DFT results

As measured, Bi2S3 (Pnma) has an electron mass of 0.76 m_e (polycrystal, 3.4e+19 carriers per cm³, 295 K). r2SCAN+D3(BJ) predicts that orthorhombic bismuth(III) sulfide (biaxially strained by -1.5% in the (100) plane) (remark: doubtful) has a conduction-band effective mass of 0.47 m_0. MS1 gives C5H5NO in P41212 (at p = 6 GPa) a conduction-band effective mass of 2.22 m_0. rSCAN gives half-Heusler TiPtGe in F-43m a conduction-band effective mass of 0.56 m_0. r2SCAN meta-GGA gives a sheet of ScGeBiTe4 (+1.5% biaxial strain in its plane) a conduction-band effective mass of 0.50 m_0. GAM gives AgGaOS in P21/c a conduction-band effective mass of 0.30 m_0. DFT-LDA gives C6H4F4Br2As2 in P-1 a conduction-band effective mass of 2.04 m_0. r2SCAN meta-GGA gives ordered MgSe0.5S0.5 in Pmc21 a conduction-band effective mass of 0.25 m_0. HSE06 hybrid DFT predicts that KNaCdSnS4 in I-4 has a conduction-band effective mass of 0.30 m_0. M06-SX predicts that Sr2CdH6 in P-3m1 (keeping the Sr2MgH6 lattice) has a conduction-band effective mass of 0.34 m_0. WC predicts that wurtzite aluminum nitride in P63mc (+1.12% shear deformation between [11-20] and [1-100]) has a conduction-band effective mass of 0.30 m_0. r2SCAN meta-GGA predicts that Cu2CdSiSe2Te2 in C2 has a conduction-band effective mass of 0.10 m_0. r2SCAN+D3(BJ) predicts that S in P21/c (-2.4% uniaxial strain along [001]) has a conduction-band effective mass of 0.80 m_0.